Formula & Symmetry & System & Theory & Remark & Result & experiment \\
\hline
CsZnBiF$_6$ & P312, #149 & -1.5% (10$\bar{1}$0) biaxial strain, out-of-plane dimension fixed & PBEsol & - & frequency of the lowest Γ-point optical mode (negative values denote imaginary frequencies) -46.91 cm⁻¹; mean electronic dielectric constant ε$_∞$ 2.365; orientationally averaged refractive index in the long-wavelength limit 1.538 & - \\
SrSiO$_3$ & Pm$\bar{3}$m, #221 & pressure: 5 GPa & r²SCAN+D4 & - & static dielectric constant 17.2 & SrSiO3 (C2/c) at ambient pressure: static permittivity = 7 (approximate value) \\
Ag$_2$Te$_2$Se & C2/m, #12 & [100], [010] shear strain component = +3.6% & PBEsol & - & mean nearest-neighbour distance 2.750 Å; min. Se–1NN distance 2.770 Å; maximum first-shell bond length around selenium 2.783 Å & - \\
Hf$_3$Se$_4$Te$_2$ & P$\bar{3}$m1, #164 & - & r²SCAN+rVV10 & - & N(E) within ~0.2 eV of E$_F$ 0.123 states/eV per atom & - \\
BaRuNiAs$_2$ & I$\bar{4}$m2, #119 & - & PBEsol+DMFT & - & largest long-lived d-shell local moment in the paramagnetic state 0.154 μB; maximum equal-time d-shell moment 1.496 μB; quasiparticle mass enhancement 1/Z 1.204 & - \\
Ti$_4$ZrN$_4$ & I4/m, #87 & -4.5% (001) biaxial strain, out-of-plane dimension fixed & r²SCAN-L & - & N(E) within ~0.2 eV of E$_F$ 0.491 states/eV per atom & - \\
ZrNbGaC & P-6m2 & - & r2SCAN & - & basal-plane ρ$_e$-ph at room temperature 44.42 μΩ-cm; phonon contribution to the c-axis resistivity at room temperature 72.67 μΩ-cm; λ$_{ep}$ 0.477; electron mean free path at room temperature 4.962 nm & - \\
YFeB2O6 & R-3 & - & PBEsol & not the ground state & orientationally averaged effective hole mass (harmonic average) 1.662 m_0; polycrystalline shear modulus in the Voigt-Reuss-Hill approximation 66.81 GPa; VRH-averaged elastic modulus E 176.3 GPa; c$_{11}$ 313.1 GPa; c$_{12}$ 132.7 GPa; c$_{13}$ 111.2 GPa & - \\
ScAg$_2$Zn$_3$ & P6/mmm, #191 & at the lattice parameters of ScPd$_2$Zn$_3$ & TM & - & N(E) within ~0.2 eV of E$_F$ 0.439 states/eV per atom & - \\
MgLu$_2$SnO$_6$ & R$\bar{3}$, #148 & - & LDA & - & static dielectric constant 12.3 & - \\
BaO2 & C2/m & - & PBEsol & doubtful: it relaxed to a cell whose proportions differ from the given one's by over 8% & volume 16.3 Å³/atom & BaO2 (I4/mmm): volume = 16.33 Å³/atom (diffraction) \\
AlPN$_2$ & P$\bar{4}$m2, #115 & - & PBEsol & - & N(E) within ~0.2 eV of E$_F$ 0.244 states/eV per atom; average v$_F$ 8.054 10⁵ m/s & - \\
D022 VNi3 & I4/mmm & +0.8% uniaxial strain along [001] & PBEsol & - & calculated band gap E$_g$ 0.00 eV & - \\
LiScSTe & P3m1, #156 & - & HSE06 & - & formation energy per atom -1.63 eV/atom & - \\
Sc2Ag3 & I4/mmm & - & PET-MAD-S 1.6 (machine-learned potential) & - & volume 19.2 Å³/atom & - \\
GeHf$_2$C$_3$ & P3m1, #156 & - & r²SCAN-L & - & calculated min. direct gap 0.871 eV & - \\